hexagonal SrCuP (P6$_3$/mmc) by r2SCAN => calculated density 4.872 g/cc, mean nearest-neighbour distance 2.641 Å, unit-cell edge length a 4.104 Å, c lattice constant 8.512 Å, avg. NN distance at the Sr site (12 neighbors) 3.185 Å [experiment: a = 4.146, c = 8.376 Å (X-ray diffraction)]
tetragonal Li$_2$BeSnTe$_4$ (I$\bar{4}$) by r2SCAN => calculated density 4.547 g/cc, mean nearest-neighbour distance 2.575 Å, unit-cell edge length a 6.363 Å, c lattice constant 11.76 Å, first-shell ⟨d⟩ at the Te site 2.456 Å